{"compound": "cubic Al1 Ta1 W2", "space_group": "Fm-3m, No. 225", "method": "DFT-r2SCAN", "volume [Å³ per atom]": 16.1}
{"compound": "BeMn3O6", "space_group": "R3", "method": "PET-OMat-S (machine-learned potential)", "volume [Å³ per atom]": 10.3}
{"compound": "tetragonal dizirconium silicide", "space_group": "I4/mcm, No. 140", "method": "AM05", "volume [Å³ per atom]": 18.8, "experimental value": "volume 19.39 Å³/atom (diffraction)"}
{"compound": "tetragonal Cl4 Cs2 F2 Se1", "space_group": "I4/mmm, No. 139", "method": "WC", "volume [Å³ per atom]": 28.3}
{"compound": "orthorhombic Ca1 Mg1 Se2", "space_group": "Cmcm, No. 63", "method": "DFT-HSE06", "volume [Å³ per atom]": 25.6}
{"compound": "GaAl3PAs3", "space_group": "Amm2", "system": "-3% biaxial strain in the (001) plane", "method": "DFT-r2SCAN", "volume [Å³ per atom]": 21.5}
{"compound": "rhombohedral ordered MgAl0.5Ga1.5O4", "space_group": "R-3m, No. 166", "method": "MS1", "volume [Å³ per atom]": 10.2}
{"compound": "cubic Rh2 Sc1 Zr1", "space_group": "Fm-3m, No. 225", "method": "DFT-HSE06", "volume [Å³ per atom]": 17.0}
{"compound": "LuSb2O4Cl", "space_group": "P4/mmm", "system": "+0.8% biaxial strain in the (100) plane", "method": "DFT-PBEsol", "volume [Å³ per atom]": 15.1}
{"compound": "tetragonal Pd4 Ru2 Sc3 Zr3", "space_group": "I4/mmm, No. 139", "system": "+1.6% biaxial strain in the (110) plane", "method": "SevenNet-l3i5 (machine-learned potential)", "volume [Å³ per atom]": 18.3}
{"compound": "rhombohedral Mg4 Rb1 Sb3", "space_group": "R-3m, No. 166", "method": "r2SCAN+D4", "volume [Å³ per atom]": 31.1}
{"compound": "orthorhombic Cu2 Ge1 S2 Te2 Zn1", "space_group": "Fmm2, No. 42", "system": "at 4 GPa", "method": "DFT-PBEsol", "volume [Å³ per atom]": 21.0}